Simulation summary

At the r²SCAN level, ordered Ge<sub>0.25</sub>Si<sub>0.75</sub> (P-4m2) (2 GPa) shows a volume per atom of 20.3 A^3/atom. At the LDA level, double perovskite Cs<sub>2</sub>AgInF<sub>6</sub> shows a volume per atom of 17.1 A^3/atom. At the PET-OMAD-S (machine-learned potential) level, Cu2HgSnSe3Te (Cm) shows a volume per atom of 25.4 A^3/atom. At the r2SCAN+rVV10 level, TaNi<sub>6</sub>Cu (P-6m2) shows a volume per atom of 11.2 A^3/atom. At the PET-OMat-S (machine-learned potential) level, Y<sub>8</sub>Si<sub>5</sub>C (I-4) (+2.4% (001) biaxial strain) shows a volume per atom of 24.2 A^3/atom. At the HSE level, CuSnAs<sub>2</sub> (I-42d) shows a volume per atom of 24.0 A^3/atom. According to PET-MAD-S 1.6 (machine-learned potential), PbMg<sub>4</sub>SeTe<sub>4</sub> (I4/mmm) (2 GPa) has a volume per atom of 26.0 A^3/atom. At the PET-OMat-S (machine-learned potential) level, RuCoGa<sub>2</sub> (P4/mmm) shows a volume per atom of 13.1 A^3/atom. At the GGA-PBEsol level, CaMgAl<sub>4</sub> (F-43m) shows a volume per atom of 19.8 A^3/atom. According to r2SCAN+rVV10, NiSe<sub>2</sub> (P-3m1) has a volume per atom of 18.1 A^3/atom. In the lab, NiSe2 (Pa-3) shows a volume of 17.67 Å³/atom (diffraction). According to r²SCAN, MgS (F-43m) has a volume per atom of 22.6 A^3/atom. In experiments on MgS (Fm-3m), the volume is 17.61 Å³/atom (diffraction). According to PET-OMAD-S (machine-learned potential), HfSi<sub>3</sub>C<sub>4</sub> (R3m) has a volume per atom of 11.7 A^3/atom. According to MACE-MPA-0 (machine-learned potential), PdAuNiSn<sub>2</sub> (P3m1) (+1% (10-10) biaxial strain) has a volume per atom of 19.0 A^3/atom. According to r²SCAN, Rb2AuH5 (I4mm) has a volume per atom of 19.8 A^3/atom. According to GGA-PBEsol, Sr2NiO3 (Immm) has a volume per atom of 13.8 A^3/atom. At the r²SCAN level, NbIrCu<sub>4</sub> (F-43m) shows a volume per atom of 12.6 A^3/atom.